Computed values

MgAl2Te2S2 (C2), Be on Al's site by r2SCAN+rVV10, against HSE06's band edges => deepest defect level measured from the nearest band edge 0.99 eV, acceptor level above the VBM 0.99 eV, classical capture barrier 0.29 eV, peak position of the acceptor luminescence band 0.88 eV
LiTaWO6 (P-421m) by r²SCAN => average volume per atom 11.3 Å³/atom
Zn₂AlPN₄ (I4̄) by DD-r2SCANH with spin-orbit coupling => difference between the lowest direct and fundamental band gaps (E_dir − E_g) in DD-r2SCANH 0.56 eV
Cu₃Ti₂TaO₈ (C2/m) by r²SCAN => ρ 5.57 g cm⁻³, cohesive energy E_c 5.93 eV per atom
TlBiO3 (Pna21) by r²SCAN => modulus of elasticity in shear 28 GPa, modulus of elasticity in tension 74 GPa
Ag₂ZnSiSe₄ (I4̄) by HSE06 => calculated band gap 2.01 eV
Pd₂RhSbTe₂(013) surface (Pnma) by r²SCAN (remark: perhaps lowered by a distortion) => E_surf 0.54 J m-2
WPt2 (P63/mmc) by r²SCAN => ρ 20.55 g cm⁻³, cohesive energy E_c 6.60 eV per atom, electronic density of states at the Fermi level N(E_F) 1.111 per eV per atom
Sn₅Te₆ (R3̄m) by r²SCAN => modulus of elasticity in shear 10 GPa, modulus of elasticity in tension 28 GPa
Cs2MgS3 (P-1) by r2SCAN+rVV10 => average sound velocity v_m 1.67 km s⁻¹, highest acoustic velocity v_max over all propagation directions 3.75 km s⁻¹, slowest speed of sound in any crystal direction 0.94 km s⁻¹, Z_ac (polycrystalline) 9.9 MRayl, Cahill's glass limit of the phonon thermal conductivity at 300 K 0.33 W/m·K
CuAu(011) surface (Pmma) by r²SCAN => E_surf 1.22 J m-2
BaTiF₆ (R3̄) by r²SCAN => magnetic moment per atom 0.00 μB/atom
Al₂₄Ge₅TcO₄₈ (P2/m) by PBE0 => average volume per atom 9.9 Å³/atom
Ca₄Al₆O₁₃ (I4̄3m) by HSEsol => average volume per atom 14.5 Å³/atom; vs measured: volume 15.12 Å³/atom (diffraction)
CuHfF₇ (P2₁), double counting: following, kelvin: 600 by r2SCAN+DMFT at 600 K, paramagnetic => E_g (DMFT, paramagnetic) 4.9 eV, maximum persistent local moment μ_loc (one Cartesian component, paramagnetic DMFT) 1.79 Bohr magnetons, maximum instantaneous local moment along a single axis (DMFT) 1.84 Bohr magnetons
AlAsS3 (C2/m) by r2SCAN+rVV10 => ρ 3.04 g cm⁻³, formation energy with respect to competing phases 51 meV per atom, cohesive energy E_c 3.86 eV per atom